Compound & Symmetry & Functional & Remark & Result & experiment \\
\hline
chalcopyrite silver aluminum selenide & - & r²SCAN0 & - & theoretical Eg^dir 3.37 eV & band gap = 2.55 eV (chalcopyrite) \\
cubic PdIn & Pm3̄m & PBEsol & - & cell parameter a 3.247 Å & a = 3.22 Å (CsCl type) \\
CaC2-type strontium carbide & - & PBE0 & - & theoretical Eg^dir 4.57 eV & - \\
rock-salt barium selenide & Fm3̄m & r²SCAN+D3 & - & νTO(Γ) 110 cm^-1 & zone-centre TO phonon = 100 cm⁻¹ \\
H-phase Ti₂CS & - & r²SCANh & - & C33 393 GPa; C44 169 GPa; C66 124 GPa & - \\
Gd5Si3 & P63/mcm & BEEF-vdW, with its ensemble's spread & - & enthalpy of formation -0.65 eV atom⁻¹ & - \\
rutile cobalt(II) fluoride & - & vdW-DF2 & - & cell parameter a 4.781 Å; c 3.280 Å & a = 4.7, c = 3.18 Å (rutile) \\
alpha-PdSn₂ & - & PBEsol & - & cell parameter a 6.488 Å; c 24.388 Å & a = 6.492, c = 24.363 Å (tetragonal, powder XRD) \\
rutile tin dioxide & P4₂/mnm & vdW-DF3-opt2 & without LO-TO splitting & highest phonon wavenumber at q = 0 (without LO–TO splitting) 727 cm^-1 & highest zone-centre phonon = 779.5 cm⁻¹ (rutile, powder, 80 K, Raman spectroscopy) \\
C14 HfAl2 & P63/mmc & PBEsol & - & cell parameter a 5.213 Å; c 8.625 Å & a = 5.25, c = 8.68 Å \\
rock-salt NaF & Fm-3m & PBEsol, Reuss's bound at 300 K, on the crystal relaxed again in that & - & bulk modulus B0 42 GPa & bulk modulus = 48.2 GPa (298 K, adiabatic, from single-crystal elastic constants, ultrasonic) \\
CsOs2O6 & Fd-3m & vdW-DF3-opt2 & - & enthalpy of formation -1.41 eV atom⁻¹ & - \\
Cs2MgSn3Se8 & P212121 & HSEsol & - & enthalpy of formation -0.85 eV atom⁻¹ & - \\
brucite Mg(OH)2 & P-3m1 & r²SCAN+rVV10 & - & NAC-corrected ω_max at Γ 3817 cm^-1 & - \\
2-MnP4 & P-1 & r²SCANh & - & cell parameter a 5.081 Å; lattice parameter b 5.797 Å; c 5.832 Å; α 107.29 degrees; lattice parameter β 115.92 degrees; interaxial angle gamma 93.75 degrees & a = 5.861, b = 5.104, c = 5.836 Å (diffraction, on the paper's own axes) \\
tetragonal thallium monoselenide & I4/mcm & revPBE+D3 & - & cell parameter a 7.965 Å; c 7.024 Å & a = 8.04, c = 7.01 Å (TlSe type) \\